Computed values

r²SCAN gives hexagonal titanium sulfide TiS (P-6m2, hexagonal) (+2% uniaxial strain along [0001]) a mean atomic volume of 15 Å³ per atom. Experimentally, unstrained TiS (R-3m) has a volume of 14.86 Å³/atom (diffraction).